- V4PdZn (P4/mmm), in the unit cell of V4NiZn: LDA (VWN) N(E) within ~0.2 eV of EF 0.976 states/eV per atom
- Zr2ZnIn (Cmmm): MS0 N(E) within ~0.2 eV of EF 0.689 states/eV per atom, average vF 3.620 10⁵ m/s
- WC-type niobium nitride, biaxially strained by -3% in the (10-10) plane, cell otherwise fixed: DFT-r2SCAN N(E) within ~0.2 eV of EF 0.097 states/eV per atom, orientationally averaged unscreened plasma frequency 1.897 eV, directionally averaged resistivity–mean free path product 55.23 10⁻¹⁶ Ω m², energy difference ΔE with respect to the unstrained lattice 55.42 meV per atom, mean in-plane normal stress in the tension-positive convention -29.21 GPa [expt.: NbN (Fm-3m): plasma energy = 8.89 eV (film, Drude-Lorentz fit to a published dielectric function)]
- NiInSn (Ima2), in the unit cell of AgInSn: DFT-PBEsol N(E) within ~0.2 eV of EF 0.681 states/eV per atom
- PbSi3C3Sn (Pm): DFT (LDA) N(E) within ~0.2 eV of EF 0.258 states/eV per atom
- ZrPt2S2Te4 (P3m1), +1.5% (0001) biaxial strain: DFT-HSE06 N(E) within ~0.2 eV of EF 0.291 states/eV per atom
- SrMgAg2In2 (P-3m1): HISS N(E) within ~0.2 eV of EF 0.356 states/eV per atom
- Mn3Ir (Pm-3m): DFT-HSE06 N(E) within ~0.2 eV of EF 0.470 states/eV per atom, spin polarisation of the electronic states near the Fermi level 10.82 %, largest on-site spin moment 3.643 μ_B [expt.: Mn3Ir (phase not stated): ordered moment = 2.6 μB (for Mn)]
- Hf3Si (I4/mmm): DFT-PBEsol N(E) within ~0.2 eV of EF 0.760 states/eV per atom, average vF 3.530 10⁵ m/s, orientationally averaged unscreened plasma frequency 4.215 eV, intraband plasma energy for polarisation parallel to the basal plane 4.504 eV, Drude ħω_p (c-axis component) 3.566 eV, directionally averaged resistivity–mean free path product 13.33 10⁻¹⁶ Ω m²
- MgPt2In (Cmcm): DFT-r2SCAN N(E) within ~0.2 eV of EF 0.239 states/eV per atom
- ordered In0.5Al1.5NAs (P3m1), -1% (11-20) biaxial strain: DFT-r2SCAN N(E) within ~0.2 eV of EF 0.047 states/eV per atom, energy difference ΔE with respect to the unstrained lattice 1.993 meV per atom, mean in-plane normal stress in the tension-positive convention -1.884 GPa
- W3Cu (Immm): r2SCAN+rVV10 N(E) within ~0.2 eV of EF 0.652 states/eV per atom, average vF 4.054 10⁵ m/s
- La4O (Pm-3m): DFT (LDA) N(E) within ~0.2 eV of EF 0.959 states/eV per atom
- VMnGa (I4mm), -0.75% uniaxial strain along [001]: DFT-r2SCAN N(E) within ~0.2 eV of EF 0.963 states/eV per atom, average vF 2.382 10⁵ m/s, energy difference ΔE with respect to the unstrained lattice 0.438 meV per atom, applied uniaxial stress (σ > 0 for tension) -1.470 GPa
- B5N4As (I-4m2): SOGGA N(E) within ~0.2 eV of EF 0.081 states/eV per atom
- Al2Cu (C2/c): DFT-r2SCAN N(E) within ~0.2 eV of EF 0.320 states/eV per atom, orientationally averaged unscreened plasma frequency 9.360 eV, directionally averaged resistivity–mean free path product 6.943 10⁻¹⁶ Ω m²
- LuInOS (Cmme): AM05 N(E) within ~0.2 eV of EF 0.280 states/eV per atom
- RaCu2Cl6 (Immm), in the unit cell of RaAg2Cl6: DFT-r2SCAN N(E) within ~0.2 eV of EF 0.445 states/eV per atom
- Y2CuIn (Fm-3m): DFT-HSE06 N(E) within ~0.2 eV of EF 0.529 states/eV per atom, average vF 3.434 10⁵ m/s, arithmetic mean of the Voigt and Reuss shear moduli 36.50 GPa, VRH Young's modulus 92.24 GPa, single-crystal elastic constant C11 103.2 GPa, single-crystal elastic constant C12 46.03 GPa
- VTaCSe2 (P3m1), +1.5% (11-20) biaxial strain: OFR2 N(E) within ~0.2 eV of EF 0.240 states/eV per atom
- Ba2N2Te (C2/m): r2SCAN+D3(BJ)-ATM N(E) within ~0.2 eV of EF 0.468 states/eV per atom
- Cu2STe (R3m): DFT-r2SCAN N(E) within ~0.2 eV of EF 0.798 states/eV per atom, average vF 4.623 10⁵ m/s
- BaEuIr2Ge6 (Amm2): r2SCAN+SOC N(E) within ~0.2 eV of EF 0.619 states/eV per atom, largest on-site spin moment 6.403 μ_B, maximum magnitude of the site-projected orbital moment 0.350 μ_B
- Ta2PtAl3 (R-3m): DFT-HSE06 N(E) within ~0.2 eV of EF 0.289 states/eV per atom
- Ag2RhCu (P4mm), in the unit cell of Ir2RhCu: optB88-vdW N(E) within ~0.2 eV of EF 0.928 states/eV per atom, average vF 3.312 10⁵ m/s
- hR24-WB3 (R-3m): DFT-PBEsol N(E) within ~0.2 eV of EF 0.101 states/eV per atom, arithmetic mean of the Voigt and Reuss shear moduli 248.2 GPa, VRH Young's modulus 583.9 GPa, single-crystal elastic constant C11 652.8 GPa, single-crystal elastic constant C12 108.7 GPa, single-crystal elastic constant C13 179.1 GPa
- Sr2AuZn (R3m): OFR2 N(E) within ~0.2 eV of EF 0.740 states/eV per atom, average vF 4.875 10⁵ m/s
- TiOsP (P-62m): r2SCAN+rVV10 N(E) within ~0.2 eV of EF 0.669 states/eV per atom
- LaCuO3 (R-3c), +2.4% uniaxial strain along [11-20], other dimensions held: DFT-r2SCAN N(E) within ~0.2 eV of EF 0.261 states/eV per atom, energy difference ΔE with respect to the unstrained lattice 5.034 meV per atom, applied uniaxial stress (σ > 0 for tension) 5.789 GPa
- TaWMo2C4 (Pmm2): r2SCAN-L N(E) within ~0.2 eV of EF 0.397 states/eV per atom
- Y2AgGa (P4/mmm): v2-sregTM N(E) within ~0.2 eV of EF 0.667 states/eV per atom, average vF 3.644 10⁵ m/s
- Ta2Al3 (C2/m): DFT-PBEsol N(E) within ~0.2 eV of EF 0.439 states/eV per atom, orientationally averaged unscreened plasma frequency 3.943 eV, directionally averaged resistivity–mean free path product 16.18 10⁻¹⁶ Ω m²